Computed values

Task: estimate the DFT (r2SCAN) result for Sr2MnIF5 (C2/m).
Answer: net moment 0.0 μB/atom

Q: What does DFT (r2SCAN) give for tetragonal Li3 P1 Se4 (I-42m, No. 121)?
A: The calculated least direct gap is 2.33 eV.

Task: estimate the DFT (r2SCAN) result for orthorhombic Ca2 O4 Ru1 (Cmce, No. 64) (remark: the magnetic order is undecided).
Answer: largest atomic moment 1.10 μB, magnetisation 0.27 T, size of the spin polarisation at Fermi level 100 % and lead of parallel spins over the best other order 1 meV per magnetic atom
As measured, Ca2 O4 Ru1 (Pbca) has an ordered moment of 1.3 μB (for Ru, by neutron diffraction, on a powder).

Task: estimate the the RPA on formation and cohesion (on PBEsol's orbitals) result for monoclinic Al1 Ni2 (P2/m, No. 10).
Answer: formation energy by the RPA -0.46 eV per atom

Task: estimate the r²SCAN+rVV10 result for cubic Cl1 Co1 (Fm-3m, No. 225).
Answer: density 5.11 g/cm³, energy above competing phases 489 meV/atom and cohesive energy 3.47 eV/atom

Task: estimate the hybrid DFT (HSE06) result for trigonal As1 Be2 Ca1 P1 (P3m1, No. 156).
Answer: calculated band gap 1.2 eV

Task: estimate the DFT (r2SCAN) result for LaFe2As2 (I4/mmm).
Answer: largest atomic moment 2.75 μB, magnetisation 0.00 T, size of the spin polarisation at Fermi level 0.0 % and lead of parallel spins over the best other order -43 meV per magnetic atom

Q: What does PBE force theorem, mean field give for monoclinic Be2 K2 Mn1 S4 (C2/c, No. 15) (transition: Néel)?
A: The mean-field Néel temperature by the force theorem is 1546 K.

Task: estimate the DFT (r2SCAN) result for tetragonal Al1 Cu2 Ga1 S4 (P-4m2, No. 115).
Answer: volume 18 Å³/atom

Task: estimate the DFT (r2SCAN) result for cubic Ag1 K3 (Fm-3m, No. 225).
Answer: energy of formation 0.2 eV/atom

Q: What does r²SCAN+rVV10 give for triclinic Cu2 S3 Sn1 (P1, No. 1)?
A: The density is 4.79 g/cm³, the energy above competing phases is 29 meV/atom and the cohesive energy is 3.91 eV/atom.
In experiments on Cu2 S3 Sn1 (P1), the density is 4.75 g/cm³ (mohite, calculated from cell, X-ray).

Q: What does DFT (r2SCAN) give for Re2CoNiSi2 (Cmcm)?
A: The calculated band gap is 0.0 eV.